Computed values

Crystal	Space group	Method	Volume [Å³ per atom]	observed
CoMgSi2	Cmcm, #63	DFT-r2SCAN	13.6	-
CrGeON	Pmc21	DFT-r2SCAN	13.6	-
CaF6HgTl2	P-1, #2	DFT-r2SCAN	17.7	-
Eu3O14Sb3Sc2	Cm, #8	DFT-r2SCAN	13.1	-
AgCl6HgRh	P-31c, #163	DFT-r2SCAN	23.4	-
Ce2I6Sc	C2/m, #12	r2SCAN+rVV10	38.8	-
BaTiO3	P63/mmc	DFT-r2SCAN	13.6	BaTiO3 (R3m): volume 12.83 Å³/atom (diffraction)
KO4PPb	Pnma, #62	DFT-r2SCAN	15.1	-
CrMn3Ni2O24P6	P1, #1	r2SCAN+U	11.5	-
MgSnVF6	P-31c	r2SCAN+U	14.1	-
CaIrNiP2	I-4m2, #119	DFT-r2SCAN	15.1	-
AuSb	Fm-3m	DFT-r2SCAN	23.1	-
C30H24O4P2	P-1, #2	r2SCAN+rVV10	10.0	-
PdAuIn4	P4/mmm	DFT-r2SCAN	22.6	-
Sr2PuO5	C2/c	r2SCAN+U	16.0	-
AsPSc2	P4/mmm, #123	DFT-r2SCAN	19.7	-
La10Al5Br4	I4/mcm	r2SCAN+rVV10	29.5	volume 29.56 Å³/atom (293 K, diffraction)
CaFe4Sn6	I-42m, #121	DFT-r2SCAN	20.4	-
CeLaO4Rb2	P2/m, #10	r2SCAN+U	19.5	-
Cu2Pd6V	C2/m, #12	DFT-r2SCAN	14.1	-
Al4CuGa2La	P4/mmm, #123	DFT-r2SCAN	18.5	-
MnNb2O9Ra3	P-3m1, #164	r2SCAN+U	14.6	-
Ge2Ni4Si2Y3	Immm, #71	DFT-r2SCAN	16.2	-
CdHgSe2	Cm, #8	r2SCAN+rVV10	28.7	-
Fr2RbTlCl6	Fm-3m	r2SCAN+rVV10	35.4	-
PuRb4S12U3	Im-3m, #229	r2SCAN+rVV10	27.9	-
C3Nb4P3Zr2	C2/c, #15	DFT-r2SCAN	14.3	-
Ba4P5Pt5	Cmcm, #63	DFT-r2SCAN	22.1	-
HfMnSe5Sr2	Cmc21, #36	r2SCAN+rVV10	25.8	-
SrLa2Ir	R-3m	DFT-r2SCAN	40.6	-
Y11Pt4Al9	Cmmm	DFT-r2SCAN	22.6	-
CoSi3Y2	Fmmm, #69	DFT-r2SCAN	18.4	-